Task: estimate the HSE06+D3 result for naquite (iron monosilicide).
Answer: volume 11 Å³ per atom

Task: estimate the B3LYP result for NaSb (P21/c).
Answer: volume 31 Å³ per atom
In the lab, NaSb (P21/c) shows a volume of 29.80 Å³/atom (diffraction).

Q: What does revPBE give for palmierite-type barium orthovanadate?
A: The volume is 17 Å³ per atom.
Experimentally, it has a volume of 15.88 Å³/atom (diffraction).

Q: What does GGA-PBEsol give for C15 NdPt2?
A: The volume is 19 Å³ per atom.
Experiment gives it a volume of 18.98 Å³/atom (diffraction).